DFT results

NiInAs in P4/nmm, no. 129 by hybrid DFT (HSE06) => volume per atom 17.3 Å³ per atom
Fr4Na4Te3Se in I4mm, +3% uniaxial strain along [110] by DFT-PBEsol => volume per atom 39.1 Å³ per atom
barium sulfite in P2_1/m, no. 11, on the lattice of BaSeO3 by DD-r²SCANH => calculated band-gap energy 7.58 eV
Mg2Cu3Bi in R-3m, no. 166 by DFT (r2SCAN) (remark: without LO-TO splitting) => highest-frequency Γ mode without LO–TO splitting 279 1/cm
W2RuAl3 in P6_3/mmc, no. 194 by PBEsol+DMFT => largest screened d-shell local moment in the paramagnetic phase 0.060 Bohr magnetons, largest instantaneous d-shell moment m_inst 1.387 Bohr magnetons, ratio of the quasiparticle effective mass to the band mass 1.035
Ta2NbAsSb2 in Amm2, no. 38 by PET-OMAD-S (machine-learned potential) (remark: without LO-TO splitting) => highest-frequency Γ mode without LO–TO splitting 257 1/cm
LaPrSc2Pt4Zn2 in C222, no. 21 by hybrid DFT (HSE06) => total magnetic moment per atom 0.22 μB/atom
BaSnV2O8 in P-3m1, no. 164 by HISS+SOC => volume per atom 16.1 Å³ per atom
ordered Mg0.8Zn0.2O in R3m, no. 160 by DFT (r2SCAN) => conduction-band effective mass 0.35 m₀
InSb3STe5 in Pm, no. 6, on the lattice of BiSb3STe5 by MACE-MPA-0+D3(BJ) (machine-learned potential) => lowest zone-center optical phonon frequency (negative if imaginary) 31.91 1/cm
NaAgLiSb in P63mc, +1% biaxial strain in the (0001) plane, other dimensions held by DFT-PBEsol (remark: without LO-TO splitting) => highest-frequency Γ mode without LO–TO splitting 319 1/cm
TiCo2Al2 in I4/mmm, at 6 GPa by DFT (LDA) => N(E) within ~0.2 eV of EF 0.813 states/eV per atom, spin polarisation of the electronic states near the Fermi level -20.11 %, maximum spin magnetic moment on a single atom 1.230 Bohr magnetons
Ga5PAs4 in I-4m2 by DFT (LDA) (remark: doubtful: it includes the strain energy of another functional's geometry) => E_form -0.32 eV per atom
SnSe2O6 in P21/c, +2.4% biaxial strain in the (100) plane by PBEsol+D3 => calculated band-gap energy 3.30 eV
LiY2AuO2Te2 in P-4m2, +1.6% uniaxial strain along [100] by DFT-PBEsol => volume per atom 19.3 Å³ per atom
Rh5Sn in Cmmm, no. 65 by DFT (r2SCAN) => N(E) within ~0.4 eV of EF 1.133 states/eV per atom
Cs4H4TeS3 in Cm, no. 8 by DFT (LDA) (remark: doubtful: it includes the strain energy of another functional's geometry) => E_form -0.69 eV per atom
Cd3Hg3S4Se2 in P3m1, no. 156 by MACE-MPA-0 (machine-learned potential) => E_form -0.40 eV per atom
ordered Sc0.75Al0.25N in C2/m, no. 12 by DFT (r2SCAN) => mean distance d_avg of the 6 nearest atoms from the Al site 2.141 Å
NiPt5Rh2 in I4/mmm, no. 139 by DFT-PBEsol => volume per atom 14.2 Å³ per atom
Pb7Ge9 in P3m1, no. 156 by DFT (r2SCAN) => calculated band-gap energy 0.00 eV
ordered BCl1.5I1.5 in P-6, no. 174 by DFT (LDA) (remark: doubtful: it relaxed to a cell whose proportions differ from the given one's by over 8%) => lowest zone-center optical phonon frequency (negative if imaginary) 35.27 1/cm, mean high-frequency relative permittivity 3.520, polarization-averaged long-wavelength refractive index 1.876, birefringence n∥ − n⊥ relative to the optic axis -0.340
tricalcium silicate in P-43m, no. 215 by DFT (r2SCAN) => volume per atom 13.7 Å³ per atom; vs measured: Ca3SiO5 (Cm): volume 13.36 Å³/atom (diffraction)
PbCuAgGeS3Se in P1, no. 1 by DFT-PBEsol => static εr 23.1